Lu3Sb3V2O14 in C2 by PBE+U -> cell volume per atom 12.3 Å³ per atom
Ni₃Pt₅Ge₂Si₆ in Pm, #6, -2.4% [100] uniaxial strain by PET-OMat-S (machine-learned potential) -> cell volume per atom 14.4 Å³ per atom
ordered Ge₀.₅Si₂.₅N₄ in Pm, #6, (001)-plane biaxial strain: +1% by GFN1-xTB (tight binding) -> cell volume per atom 11.7 Å³ per atom
PtIrTa₅Nb in Pmm2, #25 by GGA-PBE -> cell volume per atom 17.3 Å³ per atom
Co₃PtRu₂Ta₂ in C2/m, #12 by MACE-MPA-0 (machine-learned potential) -> cell volume per atom 13.8 Å³ per atom
ordered PtGe₀.₂₅Si₀.₇₅ in Pm, #6, -1.6% [010] uniaxial strain by GGA-PBE -> cell volume per atom 15.7 Å³ per atom
SiO₂ (silica) in P3₁21, #152, (0001)-plane biaxial strain: +3.6% by PBE+D3 -> cell volume per atom 13.3 Å³ per atom; vs observed: unstrained SiO2 (P3221): volume = 12.55 Å³/atom (diffraction)
Ti2NbVO8 in Pmmm by GGA-PBEsol -> cell volume per atom 10.6 Å³ per atom